As measured, KNO2 (Cm) has a volume of 18.41 Å³/atom (diffraction). Within MACE-MPA-0 (machine-learned potential), KNO2 (potassium nitrite) (space group Cm, No. 8) is found to have a volume of 19.6 Å3/atom.

Within GGA-PBEsol, Li2TiO3 (lithium metatitanate) (space group Imm2, No. 44) is found to have a hole conductivity effective mass (directional harmonic mean) of 1.399 m0, an isotropic shear modulus μ (Hill approximation) of 86.20 GPa, a Hill-averaged Young's modulus of 206.9 GPa, a Poisson's ratio (Hill) of 0.200 and a polycrystalline longitudinal elastic wave velocity vl of 8.052 km/s.

Within LAK, HfZrRu2Sb2 (space group P-4m2, No. 115) (+1.2% [110] uniaxial strain) is found to have a theoretical band gap of 0.00 eV.

ordered ZrS1.5Te0.5 (space group P3m1, No. 156) was studied in SevenNet-0 (machine-learned potential) (remark: doubtful: it includes the strain energy of another functional's geometry), where its ΔEf equals -1.35 eV per atom.

Within GGA-PBEsol, LaSc2InN (space group P4/mmm, No. 123) is found to have a volume of 20.5 Å3/atom.

NaLi2V3O6 (space group Cm, No. 8) was studied in GGA-PBEsol, where its hole conductivity effective mass (directional harmonic mean) equals 0.951 m0, its isotropic shear modulus μ (Hill approximation) equals 113.0 GPa, its Hill-averaged Young's modulus equals 278.3 GPa, its Poisson's ratio (Hill) equals 0.232 and its polycrystalline longitudinal elastic wave velocity vl equals 8.376 km/s.

Within r²SCAN-L, Heusler TiPd2In is found to have a volume of 16.7 Å3/atom.

Ti2Ta2Ru (space group I4/mmm, No. 139) was studied in LDA, where its average DOS within approximately ±0.2 eV of the Fermi level equals 1.201 states/eV per atom.

InGa2BAs2P2 (space group Cm, No. 8) was studied in r²SCAN, where its ρ equals 4.853 g/cm^3, its avg. NN distance rNN equals 2.231 Å, its a equals 12.89 Å, its b lattice parameter equals 3.837 Å, its c-axis lattice parameter equals 6.688 Å and its β (conventional cell) equals 99.50 °.

PbHg2ZnTe4 (space group P-4m2, No. 115) was studied in GGA-PBEsol, where its ΔEf equals -0.16 eV per atom.

Ni4BC (space group P4/mmm) was studied in HSE06, where its bulk elastic modulus equals 268 GPa.

Within r²SCAN, NbMoAs2 (space group Imm2, No. 44) is found to have an a of 3.382 Å, a b lattice parameter of 3.433 Å, a c-axis lattice parameter of 11.60 Å, a ρ of 8.350 g/cm^3 and an avg. NN distance rNN of 2.581 Å.

Hf3Ti2In (space group Cmmm, No. 65) (at 6 GPa) was studied in r²SCAN (remark: without LO-TO splitting), where its highest phonon wavenumber at q = 0 (without LO–TO splitting) equals 240 1/cm.

HfZrSnTe6 (space group P3m1, No. 156) was studied in HSE12+SOC, where its theoretical band gap equals 0.00 eV.

BaZnSi (space group P63/mmc) was studied in r²SCAN+D4, where its average DOS within approximately ±0.2 eV of the Fermi level equals 0.226 states/eV per atom.

Within r²SCAN, LiCaYF6 (space group P3, No. 143) is found to have a theoretical band gap of 9.02 eV.